First-principles data

According to HSEsol, Ge2V2Te5 in P-3m1, no. 164 has a calculated bandgap energy of 0.00 eV.
At the WC level, Ni6InAs in P4/mmm, no. 123 (+2.4% (100) biaxial strain, out-of-plane dimension fixed) shows a calculated bandgap energy of 0.00 eV.
At the HSEsol level, CsLi2Sb in Fm-3m shows a calculated bandgap energy of 1.24 eV.
At the DFT-HSE06 level, barium hydride iodide in P4/nmm, no. 129 (shear strain of +1.12% between the [100] and [001] directions) shows a calculated bandgap energy of 3.82 eV.
At the GW (G0W0 from PBE) level, lanthanum yttrium oxide in P3m1, no. 156 shows a calculated bandgap energy of 5.87 eV.
According to DFT-HSE06, WZ indium arsenide (under biaxial strain of +0.5% in the (0001) plane) has a calculated bandgap energy of 0.49 eV. Measurements on InAs (wurtzite, P63mc) find a band gap of 0.44 eV (nanostructure, 300 K, polarized photocurrent spectroscopy).
According to PBE0@PBE, γ-Li3AsO4 in Pnma (+1.5% biaxial strain in the (001) plane) has a calculated bandgap energy of 6.73 eV.
At the r2SCAN0 level, KMgBi in P4/nmm shows a calculated bandgap energy of 1.87 eV. As measured, it has a band gap of 0.02 eV (single crystal, 5.2 K, scanning tunnelling spectroscopy).
At the DFT-r2SCAN level, ReMoO6 in Cmmm, no. 65 (fixed WMoO6 cell) shows a calculated bandgap energy of 0.00 eV.
At the HSE06@PBE level, spinel cadmium indate (under biaxial strain of +1.5% in the (001) plane) shows a calculated bandgap energy of 2.44 eV.
At the HSE06@PBE level, a sheet of lead sulfide shows a calculated bandgap energy of 2.18 eV.
At the DFT-r2SCAN level, w-aluminum nitride (fixed WN cell) shows a calculated bandgap energy of 2.02 eV. When unstrained AlN (hexagonal, P63mc) is measured, the band gap is 6.0 eV.
According to PBE0@PBE, SiCO4 in C2221, no. 20 (at 10 gigapascals) has a calculated bandgap energy of 9.60 eV.
At the DFT-PBEsol level, La2NiSiO6 in P4/mmm, no. 123 (remark: not the ground state) shows a calculated bandgap energy of 0.00 eV.
According to GW (G0W0 from PBE), marcasite-type FeSe2 in Pnnm (+1% biaxial strain in the (010) plane) has a calculated bandgap energy of 0.54 eV. Experiment gives unstrained FeSe2 (Pnnm) a band gap of 0.9 eV.
At the PBEsol0 level, rhombohedral barium titanate in R3m, no. 160 (under biaxial strain of +3% in the (0001) plane) shows a calculated bandgap energy of 4.69 eV. As measured, unstrained BaTiO3 (perovskite, P4mm) has a band gap of 3.3 eV (approximate).
At the GLLB-SC level, Pb2ZrSnO6 in Pmm2 (+1.2% biaxial strain in the (010) plane) shows a calculated bandgap energy of 4.10 eV.
At the DFT-PBE level, antiperovskite Sm3InN (ε_[001] = -0.75%, uniaxial) shows a calculated bandgap energy of 0.00 eV.
At the DFT (LDA) level, Al2PSb in R3m, no. 160 (at 6 gigapascals) shows a calculated bandgap energy of 0.25 eV.
According to HSE06@PBE, In2SbCl in Pmn21, no. 31 has a calculated bandgap energy of 0.48 eV.
According to GW (G0W0 from LDA), rutile (titanium dioxide) ([001] axis strained by +3%, remaining dimensions unchanged) has a calculated bandgap energy of 3.04 eV. Experiment gives unstrained TiO2 (rutile, P42/mnm) a band gap of 3.01 eV.
According to HSE06@PBE, SnGe2N4 in R3m, no. 160 (shear strain of +2.4% between the [1-100] and [11-20] directions) has a calculated bandgap energy of 2.07 eV.
According to DFT-PBEsol, magnesium nickel hydride in Cmmm, no. 65 has a calculated bandgap energy of 0.00 eV. When Mg2NiH4 (low-temperature monoclinic, C2/c) is measured, the band gap is 1.68 eV (powder, resistivity and reflection).
According to DFT-HSE06, CdCl2-type cobalt chloride in R-3m, no. 166 (ε_[11-20] = -0.8%, uniaxial) has a calculated bandgap energy of 4.14 eV. When unstrained CoCl2 (R-3m) is measured, the optical gap is 3.35 eV (single crystal, charge-transfer absorption edge).
According to PBE0, Pb2HgZnS4 in Cm, no. 8 has a calculated bandgap energy of 1.97 eV.
At the DFT-r2SCAN level, LiBe2SiGe in P4/nmm (-1.5% biaxial strain in the (001) plane) shows a calculated bandgap energy of 0.00 eV.
According to DFT (LDA), Si7Ge4Sn3 in Cm, no. 8 has a calculated bandgap energy of 0.16 eV.
According to rev-vdW-DF2, In6Se7 in P21/m (at 1.5 GPa) has a calculated bandgap energy of 0.00 eV. In the lab, In6Se7 (monoclinic, In6Te7 type, P21/m) at ambient pressure shows a band gap of 0.34 eV (indirect).
According to GW (G0W0 from PBEsol), zinc silicon nitride in P3m1, no. 156 (at 9 gigapascals) has a calculated bandgap energy of 2.09 eV.
According to GW (G0W0 from PBE), ZnSnO2 in I4mm has a calculated bandgap energy of 2.06 eV.
At the DFT-PBE level, SrMg2FeH8 in P-3m1, no. 164 shows a calculated bandgap energy of 1.69 eV.
According to DFT-PBE, TiVP4O14 in P1, no. 1 (under biaxial strain of +1% in the (001) plane) (remark: doubtful: the gap is so narrow that the bands may be crossed or inverted) has a calculated bandgap energy of 0.09 eV.